compound & symmetry & case & method & result & observed \\
\hline
L12 Fe₃Ni & - & in the Fe₃Ga lattice & PW91 & near-Fermi-level density of states (DOS, window half-width ≈ 0.2 eV) 1.271 states/eV per atom; average electron speed at the Fermi level 2.738 10⁵ m/s; spin polarisation in the vicinity of the Fermi level -49.30 %; largest single-site spin moment (m_max) 2.561 μB & - \\
Ga₂AlAs₂Sb & P3m1, trigonal & - & PBE+D3(BJ) & V/N 25 Å³/atom & - \\
SnGe₂SiO₈ & C2/m, monoclinic & (001) in-plane biaxial strain of +1%, no out-of-plane cell relaxation & PBEsol+D3 & average electron effective mass 0.24 m_e & - \\
InGa₃O₆ & R3, rhombohedral & (0001)-plane biaxial strain: +3% & PBE & hole effective mass (harmonic mean over directions) 1.833 m_e & - \\
W₂AlN₃ & Immm, orthorhombic & - & PBE & near-Fermi-level density of states (DOS, window half-width ≈ 0.4 eV) 0.243 states/eV per atom & - \\
TiTa₂NbC₄ & P2/m, monoclinic & uniaxial strain ∥ [010]: -0.8% & MACE-MPA-0 (machine-learned potential) & V/N 11 Å³/atom & - \\
GaAlO₃ & R3m, rhombohedral & (0001)-plane biaxial strain: +2% & MACE-MPA-0 (machine-learned potential) & V/N 10 Å³/atom & - \\
Zn₄SeTe₃ & R3m, rhombohedral & - & PBEsol & hole effective mass (harmonic mean over directions) 0.187 m_e & - \\
Heusler Ni₂MnIn & - & - & PBE & magnetization M 1.1 μ_B/atom & saturation moment per atom = 1.1 μB (powder, ground-state spontaneous magnetisation) \\
In₂Al₂P₃Sb & Amm2, orthorhombic & Imm2 configuration & PET-MAD-S 1.6+D3(BJ) (machine-learned potential) & ΔEf -0.4 eV per atom & - \\
Co3Ni2Si10 & Immm & - & PBE & lattice constant a 3.797 angstrom; b 5.380 angstrom; cell length c 19.01 angstrom; crystal density 4.919 g/cm3; avg. NN distance rNN 2.315 angstrom; shortest Co–X distance (X in the first shell) 2.308 angstrom & - \\
Ga₃AlO₆ & R32, rhombohedral & R32 atomic arrangement with 50% mixed pairs & GFN1-xTB (tight binding) & E − E(R3 ordering) 6.346 meV atom⁻¹ & - \\
Co₂Pd₄Ge₂Si & Pm, monoclinic & - & r2SCAN & magnetization M 0.2 μ_B/atom & - \\
Sb₂SeTe₂ & - & two-dimensional crystal & PBE+D3(BJ) & average electron effective mass 0.10 m_e & - \\
Mg₃GaAs & Pm3̄m, cubic & - & RPBE & V/N 26 Å³/atom & - \\
PtSnWSe₆ & P3m1, trigonal & in the PtSnWS₆ lattice & rev-vdW-DF2 & avg. NN distance rNN 2.561 angstrom; mean distance between the selenium site and the 3 closest atoms 2.562 angstrom & - \\